1. La$_6$SnP$_2$Se$_3$ (P$\bar{1}$, #2), sulfur atom occupying a selenium lattice site (site 1 of 2), 1 of 9 replaced: HISS density of states within about 0.4 eV of the Fermi level 0.284 states/eV per atom
2. IrNi3CuAl5 (P4mm): DFT (PBEsol) formation energy -0.64 eV/atom
3. MgPt2Ga (P63/mmc), neutral Pt interstitial, 32-atom cell, from the pure elements: DFT-LDA (remark: doubtful: it includes the strain energy of another functional's geometry) formation energy -1.29 eV
4. Ba3UAgS6 (R-3c): HSE06 hybrid DFT (remark: doubtful: the k-points may have missed a band edge, or a crossing of bands) calculated widest gap near the Fermi level 2.922 eV, calculated gap between filled and empty levels 2.922 eV
5. La$_3$Pd$_2$CuAl$_3$ (P31m, #157), yttrium atom occupying a lanthanum lattice site, 1 of 9 replaced: r2SCAN meta-GGA density of states within about 0.4 eV of the Fermi level 0.497 states/eV per atom
6. Mg$_3$SnSTe$_3$ (Cm, #8): OFR2 hole mass (harmonic mean over directions) 0.370 m_e, median energy of the optical transitions 3.466 eV
7. CaLa$_2$Ir (R$\bar{3}$m, #166), (11$\bar{2}$0) surface plane, slab thickness = 4.1 Å: HSE06 hybrid DFT (remark: doubtful: it includes the strain energy of another functional's geometry) surface energy 0.80 J/m2
8. alpha-SnS, selenium atom occupying a tin lattice site, 1 of 16 replaced: r2SCAN0 (remark: doubtful: the step to a band edge, which was taken from another method's bands, may not hold here) calculated widest gap near the Fermi level 2.082 eV, calculated gap between filled and empty levels 2.082 eV [experimental value: undoped SnS (Pnma): band gap 1.1 eV]
9. Mg6MnO8 (Fm-3m): HSE06 hybrid DFT calculated widest gap near the Fermi level 4.238 eV, calculated gap between filled and empty levels 4.238 eV, largest spin moment on one atom 2.798 μB
10. Ta2W, (110) film, about 9 Å thick ({611} on the underlying cubic axes), with Nb for the outermost W: DFT (PBEsol) mean distance to the nearest neighbour 2.661 Å, height between the outermost atoms 8.697 Å, distance from a replaced site to the nearest atom of the rest of the film 2.601 Å
11. ZrTi$_2$SnSe$_8$ (P2/m, #10), sheet, 1 layer thick: rev-vdW-DF2 formation energy -0.86 eV/atom
12. Pb2CdSe3 (P-3m1), neutral Pb-on-Cd antisite, 24-atom cell, from the pure elements: r2SCAN+rVV10 (remark: doubtful: it includes the strain energy of another functional's geometry) formation energy -0.03 eV
13. scheelite SrWO$_4$, hafnium atom occupying a tungsten lattice site, Hf doping level: 25%: r2SCAN+rVV10 (remark: doubtful: the cells may differ in a second way, such as a distortion that only some of them made, so their differences needn't come from the stated change) calculated widest gap near the Fermi level 3.372 eV, calculated gap between filled and empty levels 0.575 eV
14. Ag$_2$CdZn$_3$Ga$_2$S$_8$ (P1, #1), germanium atom occupying a gallium lattice site (site 2 of 2), 1 of 4 replaced: DFT (PBEsol) substitution energy 1.91 eV
15. Ga5P4Sb (Cm), (010) surface, 5.9 Å film: HSE06 hybrid DFT mean distance to the nearest neighbour 2.373 Å, distance between the film's outermost nuclei 4.855 Å, shortest distance between two atoms 2.318 Å
16. MoO$_3$ (P4/nmm, #129): WC calculated band gap 0.00 eV [experimental value: MoO3 (Pnma): band gap 2.8 eV (powder, diffuse reflectance)]